r2SCAN gives α-germanium(II) telluride (R3m, no. 160) (uniaxial [11-20] strain of +3%) a mean strain normal to the load axis of -0.888 %.
PBEsol predicts that orthorhombic RuRh3Au4 (C222, no. 21) has a bulk modulus B of 233 GPa.
r2SCAN+D3(BJ) predicts that spinel zinc gallium oxide (Fd-3m, no. 227) has a calculated bandgap energy of 3.30 eV.
r2SCAN gives cubic TaCo2Al (Fm-3m, no. 225) ((001) biaxial strain, ε = -2.25%) (remark: without LO-TO splitting) a highest phonon wavenumber at q = 0 (without LO–TO splitting) of 348 cm⁻¹.
PBEsol gives LiCu2SbS4 (I-4) a bulk modulus B of 60 GPa.
SCAN gives tetragonal Rb4GaI5 (I4, no. 79) (remark: doubtful: it includes the strain energy of another functional's geometry) a formation energy of -1.53 eV/atom.
HSE06 predicts that cubic CoPd3Si8 (Pm-3m, no. 221) has an average volume per atom of 14.8 Å^3/atom.
r2SCAN predicts that TiAuZn2 (P4/mmm) (remark: without LO-TO splitting) has a highest phonon wavenumber at q = 0 (without LO–TO splitting) of 261 cm⁻¹.
PBEsol predicts that tetragonal AuAs (I4/mmm, no. 139) has a product of resistivity and electron mean free path in the ab plane of 7.125 10⁻¹⁶ Ω m² and a ρλ figure of merit for c-axis transport of 18.70 10⁻¹⁶ Ω m².
SCAN predicts that orthorhombic TiVNb2O8 (Immm, no. 71) has a net magnetization of 0.24 μB/atom.
PBEsol predicts that monoclinic Rh3PtGa2 (P2/m, no. 10) (biaxially strained by +3% in the (001) plane, cell otherwise fixed) (remark: without LO-TO splitting) has a highest phonon wavenumber at q = 0 (without LO–TO splitting) of 223 cm⁻¹.
PBEsol predicts that Ba3Lu2O7 (I4/mmm) has a formation energy of -2.82 eV/atom.
LDA predicts that cubic BaZrO3 (Pm-3m) has a highest Γ-point phonon frequency of the simulation cell of 818.0 cm⁻¹.
HSE06 gives rhombohedral NaIrS2 (R-3m, no. 166) a length of lattice vector a of 3.630 angstrom, a lattice constant c of 18.66 angstrom, a crystallographic density Dx of 6.536 g/cc, an average nearest-neighbor distance ⟨dNN⟩ of 2.511 angstrom and an average nearest-neighbor distance around S (CN = 3) of 2.392 angstrom.
LDA (VWN) predicts that 1T-vanadium(IV) sulfide (P-3m1, no. 164) (under +2.25% shear between [11-20] and [0001]) has a near-Fermi-level density of states (DOS, window half-width ≈ 0.2 eV) of 0.848 states/eV per atom, an average Fermi velocity of 2.649 10⁵ m/s and a largest single-site spin moment (m_max) of 0.000 μB.
PET-OMAD-S (machine-learned potential) predicts that monoclinic AlGaO3 (C2/m) has a transverse sound velocity vt of the polycrystalline aggregate of 4.216 km s⁻¹ and a ΘD (elastic) of 648.0 K.
r2SCAN predicts that hexagonal MgZnIn (P-62m, no. 189) has a formation energy of -0.06 eV/atom.
PBEsol predicts that rhombohedral ordered Ga0.4Al0.6P0.2Sb0.8 (R3m, no. 160) has an average volume per atom of 27.0 Å^3/atom.
LDA gives tetragonal ordered Mg0.4Zn0.6Te (I-4m2, no. 119) a calculated bandgap energy of 1.71 eV.
Experimentally, Ti2Pd (I4/mmm) has a volume of 16.00 Å³/atom (diffraction). MACE-MPA-0 (machine-learned potential) predicts that MoSi2-type Ti2Pd has an average volume per atom of 16.0 Å^3/atom.
PET-OMAD-S (machine-learned potential) gives monoclinic BiTeS (C2/m, no. 12) (uniaxial [010] strain of +2.4%) an E(ε) − E(0) of 2.389 meV per atom and a uniaxial stress (tension positive) of 1.021 GPa.
r2SCAN predicts that trigonal BaTiP2S8 (P-3, no. 147) (biaxially strained by +4.5% in the (0001) plane, cell otherwise fixed) (remark: doubtful) has a direction-averaged optical dielectric constant of 8.291 and a long-wavelength index of refraction (isotropic average) of 2.879.
WC gives cubic Ca3Mg (Pm-3m, no. 221) an average volume per atom of 35.3 Å^3/atom.
TASK gives Pb4Cd2S3Se3 (C2/m) a calculated direct band gap of 1.829 eV.